BLYP run on Cs2MgSe8Sn3 (#19) (remark: it relaxed far from the starting structure) finished: lattice constant a = 8.213 Å, unit-cell parameter b = 14.983 Å, unit cell dimension c = 19.625 Å; vs observed: a = 7.905, b = 12.766, c = 18.474 Å (293 K, diffraction, on the paper's own axes)
OFR2 run on permingeatite (Cu3SbSe4) finished: lattice constant a = 5.631 Å, unit cell dimension c = 11.188 Å; vs observed: a = 5.654, c = 11.256 Å (298 K)
RPBE run on BaLa2O5Zn (#140) finished: lattice constant a = 7.013 Å, unit cell dimension c = 11.830 Å; vs observed: a = 6.909, c = 11.591 Å (diffraction)
B3LYP run on jamesonite FePb4S14Sb6 (remark: it relaxed far from the starting structure) finished: lattice constant a = 4.356 Å, unit-cell parameter b = 20.049 Å, unit cell dimension c = 16.136 Å, β = 93.91 °
HSEsol run on Rh2S3 (#60) finished: lattice constant a = 8.376 Å, unit-cell parameter b = 5.925 Å, unit cell dimension c = 6.084 Å; vs observed: a = 8.462, b = 5.985, c = 6.138 Å (diffraction, on the paper's own axes)
PBEsol run on CSTi2 MAX phase finished: lattice constant a = 3.166 Å, unit cell dimension c = 11.143 Å; vs observed: a = 3.209, c = 11.21 Å (Ti4C2S2 type, 298 K)
rVV10 run on Cu2SnS3 (Cc) finished: lattice constant a = 6.744 Å, unit-cell parameter b = 11.680 Å, unit cell dimension c = 6.775 Å, β = 109.69 °; vs observed: a = 6.653, b = 11.537, c = 6.665 Å (single crystal, single-crystal X-ray diffraction, on the paper's own axes)
rev-vdW-DF2 run on hexagonal FeGe (P6/mmm) finished: lattice constant a = 4.936 Å, unit cell dimension c = 4.023 Å; vs observed: a = 4.993, c = 4.053 Å (B35 (CoSn-type) kagome, single crystal, 270 K, synchrotron single-crystal XRD)